Ag3Tl3TeSe5 [Cm, No. 8]
functional: r2SCAN+SOC
density of states within about 0.4 eV of the Fermi energy: 0.513 states/eV per atom

Zr5TaPd2Zn4 [I4/mmm, No. 139]
functional: DFT (r2SCAN)
density of states within about 0.4 eV of the Fermi energy: 0.739 states/eV per atom
max. Γ phonon freq. (computed cell): 221.8 cm^-1

BaNiRuGe2 [F222]
functional: vdW-DF3-opt1
density of states within about 0.4 eV of the Fermi energy: 0.395 states/eV per atom

CaMgAgAu [Cm, No. 8]
functional: hybrid DFT (HSE06)
density of states within about 0.4 eV of the Fermi energy: 0.396 states/eV per atom
excess enthalpy over a mechanical mixture of R-3m CaMgAu2 and R-3m CaMgAg2: -14.47 meV per atom

MnFeInGa [Pmmm, No. 47]
functional: MS-PBEl
density of states within about 0.4 eV of the Fermi energy: 0.473 states/eV per atom
spin polarization ratio near the Fermi energy: -4.06 %
maximum local spin moment: 3.265 μ_B

Ta6C5 [C2/m, No. 12]
functional: LAK
density of states within about 0.4 eV of the Fermi energy: 0.300 states/eV per atom

HfSi2GeSe8 [Cmm2]
functional: DFT (r2SCAN)
density of states within about 0.4 eV of the Fermi energy: 0.354 states/eV per atom

HfTaNbC3 [P-3m1]
functional: BLYP
density of states within about 0.4 eV of the Fermi energy: 0.328 states/eV per atom

Zr3S2 [I4/mmm, No. 139]
functional: HSE06+D3(BJ)
density of states within about 0.4 eV of the Fermi energy: 0.336 states/eV per atom

YCo2Ge2 [Fmmm]
functional: MS-PBEl
density of states within about 0.4 eV of the Fermi energy: 0.536 states/eV per atom

ScTi [P-3m1, No. 164], (2+2) SL
functional: DFT (PBEsol)
density of states within about 0.4 eV of the Fermi energy: 1.444 states/eV per atom
spin polarization ratio near the Fermi energy: -1.35 %
Voigt–Reuss–Hill shear modulus: 35.32 GPa
Young's modulus (Voigt–Reuss–Hill average): 92.12 GPa
maximum local spin moment: 0.105 μ_B
Drude plasma energy ħω_p averaged over directions: 3.231 eV

Nb6RuIr [Pm-3, No. 200]
functional: hybrid DFT (HSE06)
density of states within about 0.4 eV of the Fermi energy: 0.412 states/eV per atom

TaNbGaB [Cm, No. 8]
functional: DFT (PBEsol)
density of states within about 0.4 eV of the Fermi energy: 0.343 states/eV per atom
Voigt–Reuss–Hill shear modulus: 108.7 GPa
Young's modulus (Voigt–Reuss–Hill average): 270.4 GPa
max. Γ phonon freq. (computed cell): 719.8 cm^-1
excess enthalpy over a mechanical mixture of R3m Ta2GaB and R3m Nb2GaB: -1.559 meV per atom
Hill-averaged Poisson ratio: 0.244

SrZnInCdGa [C2, No. 5]
functional: hybrid DFT (HSE06)
density of states within about 0.4 eV of the Fermi energy: 0.373 states/eV per atom
max. Γ phonon freq. (computed cell): 187.9 cm^-1
excess enthalpy over a mechanical mixture of Imm2 SrZnInGa2 and Imm2 SrZnInCd2: 35.21 meV per atom

Ni3PdCd8 [Pm-3m]
functional: LDA (VWN)
remark: doubtful
density of states within about 0.4 eV of the Fermi energy: 0.452 states/eV per atom

ordered Hf2Ta0.5Nb0.5C3 [C2/m, No. 12]
functional: WC
density of states within about 0.4 eV of the Fermi energy: 0.249 states/eV per atom

Y6P3TeSe2 [C2/m, No. 12]
functional: DFT (r2SCAN)
density of states within about 0.4 eV of the Fermi energy: 0.334 states/eV per atom

Li3Rh6Si2Ge [Immm, No. 71]
functional: hybrid DFT (HSE06)
density of states within about 0.4 eV of the Fermi energy: 0.189 states/eV per atom
Voigt–Reuss–Hill shear modulus: 119.3 GPa
Young's modulus (Voigt–Reuss–Hill average): 300.4 GPa
max. Γ phonon freq. (computed cell): 505.3 cm^-1
excess enthalpy over a mechanical mixture of Fm-3m LiRh2Ge and Fm-3m LiRh2Si: 2.466 meV per atom
Hill-averaged Poisson ratio: 0.259

TiTaCN [P31m, No. 157]
functional: rev-vdW-DF2
density of states within about 0.4 eV of the Fermi energy: 0.429 states/eV per atom

CsAg2Bi [Pmmn, No. 59]
functional: LDA (VWN)
density of states within about 0.4 eV of the Fermi energy: 0.147 states/eV per atom

GeSi9C2 [Pmm2], +2.4% uniaxial strain along [100]
functional: revTPSS
density of states within about 0.4 eV of the Fermi energy: 0.058 states/eV per atom

VTiTaC3 [C2]
functional: PBEsol+SOC
density of states within about 0.4 eV of the Fermi energy: 0.406 states/eV per atom

MoCo3Al2 [P4/mmm]
functional: DFT (LDA)
density of states within about 0.4 eV of the Fermi energy: 0.581 states/eV per atom

Zr5TaAl3C3 [Cm, No. 8]
functional: r2SCAN+SOC
density of states within about 0.4 eV of the Fermi energy: 0.407 states/eV per atom
excess enthalpy over a mechanical mixture of R3m Zr2AlC and R3m Ta2AlC: -9.546 meV per atom

pyrochlore Lu2V2O7 [Fd-3m, No. 227], P = 6 GPa
functional: r2SCAN-L
density of states within about 0.4 eV of the Fermi energy: 0.287 states/eV per atom
spin polarization ratio near the Fermi energy: 99.13 %
maximum local spin moment: 0.980 μ_B
measured: Lu2V2O7 (Fd-3m) at ambient pressure: ordered moment = 0.95 μB (powder, for V, 5 K, SQUID saturation moment per V)

Pt4Rh6LiAu [I4/mmm, No. 139]
functional: DFT (r2SCAN)
density of states within about 0.4 eV of the Fermi energy: 1.349 states/eV per atom
Voigt–Reuss–Hill shear modulus: 97.43 GPa
Young's modulus (Voigt–Reuss–Hill average): 255.0 GPa
stiffness matrix element C11: 335.4 GPa
stiffness matrix element C12: 164.3 GPa
stiffness matrix element C13: 177.8 GPa

TiHfTaGe6 [P2]
functional: optPBE-vdW
density of states within about 0.4 eV of the Fermi energy: 0.354 states/eV per atom
excess enthalpy over a mechanical mixture of C222 TiTa2Ge6 and C222 TiHf2Ge6: -4.745 meV per atom

Pt4Pd4ZnAg [C2/m, No. 12]
functional: vdW-DF2
density of states within about 0.4 eV of the Fermi energy: 1.196 states/eV per atom

LaRh2Pt3 [Cmmm]
functional: PBEsol+U
density of states within about 0.4 eV of the Fermi energy: 0.784 states/eV per atom

Lu3ScB8 [P6/mmm], +1% biaxial strain in the (11-20) plane
functional: OFR2
density of states within about 0.4 eV of the Fermi energy: 0.284 states/eV per atom
energy difference ΔE with respect to the unstrained lattice: 2.672 meV per atom
mean in-plane stress σ_∥ (positive = tensile): 4.424 GPa

lanthanum polonide [Fm-3m, No. 225]
functional: hybrid DFT (HSE06)
density of states within about 0.4 eV of the Fermi energy: 0.671 states/eV per atom
max. Γ phonon freq. (computed cell): 129.6 cm^-1

TaTiN2 [P321, No. 150]
functional: DFT (r2SCAN)
density of states within about 0.4 eV of the Fermi energy: 0.373 states/eV per atom